Q: What does r²SCAN give for monoclinic CuPdRbTe5 (space group #11)?
A: The net moment is 0.0 μB/atom.

Q: What does GGA-PBEsol give for orthorhombic La2PbS3Se (space group #62)?
A: The net moment is 0.0 μB/atom.

Task: estimate the DD-RSH-CAM with spin-orbit coupling result for hexagonal sodium iodide (space group #194).
Answer: calculated excess of the least direct gap over the band gap by DD-RSH-CAM 0.00 eV

Q: What does r²SCAN give for BaC4O4 (space group C2/m)?
A: The volume is 15 Å³/atom.
Measurements on BaC4O4 (I4/mcm) find a volume of 13.94 Å³/atom (diffraction).

Q: What does r²SCAN+rVV10 give for hexagonal GeSrZn (space group #194)?
A: The net moment is 0.0 μB/atom.

Q: What does HSE06 with spin-orbit coupling give for cinnabar (HgS) (space group P3221)?
A: The excess of the least direct gap over the band gap with spin-orbit coupling in HSE06 is 0.08 eV and the valley splitting of the valence edge in HSE06 is 0.000 meV.

Task: estimate the r²SCAN+D4 result for VTe4I (space group P-1).
Answer: holes' least distance to the next band, among the states near their edge 0.21 eV, hole mass in the lightest direction 0.44 mₑ, hole mass in the heaviest direction 1.84 mₑ, holes' distance to the next band at their edge 0.31 eV, ratio of the heaviest to the lightest electron mass within the layers 7.5 and electron mass in the lightest direction within the layers 0.47 mₑ

Q: What does r²SCAN give for Ti2TaN (space group R-3m)?
A: The energy of formation is -1.0 eV/atom.

Q: What does HSE give for GaSn2Br4Cl (space group I4/mcm)?
A: The calculated least direct gap is 3.30 eV.

Q: What does r²SCAN give for rhombohedral Al3Cd3Li12Sn2 (space group #160)?
A: The net moment is 0.0 μB/atom.

Q: What does anisotropic Eliashberg theory in PBEsol give for YPt2 (space group Fd-3m)?
A: The superconducting temperature by anisotropic Eliashberg theory is 1.4 K.
In the lab, YPt2 (Fd-3m) shows a superconducting temperature of 1.7 K (C15).

Task: estimate the PBEsol, at 300 K with vibrations result for hexagonal BaNbO6Ta (space group #173).
Answer: volume at 300 K with vibrations by PBEsol 15.48 Å³ per atom

Q: What does the Bethe-Salpeter equation (on r²SCAN's bands) give for tetragonal LiYO2 (space group I41/amd)?
A: The binding energy of the lowest singlet exciton by the Bethe-Salpeter equation is 0.442 eV, the height of the first bright exciton above the lowest singlet is 0.000 meV, the separation of the lowest singlet from the first that isn't dark is 0.000 meV, the total oscillator strength of the first bright exciton is 1.91 per nm³, the best-polarised oscillator strength of the first bright exciton is 2.9 per nm³ and the height of the lowest singlet exciton above the lowest triplet is 232.9 meV.

Task: estimate the r²SCAN result for LuZnF5 (space group I-4).
Answer: net moment 0.0 μB/atom

Task: estimate the HSE result for orthorhombic ClScTe (space group #66).
Answer: calculated band gap 1.4 eV

Task: estimate the r²SCAN+D4, averaged at 300 K result for hexagonal tungsten diselenide (space group #187).
Answer: mean hole mass 0.99 mₑ
In the lab, WSe2 (monolayer, P63/mmc) shows a hole mass of 0.45 m_e (monolayer, temperature dependence of Shubnikov-de Haas oscillation amplitude).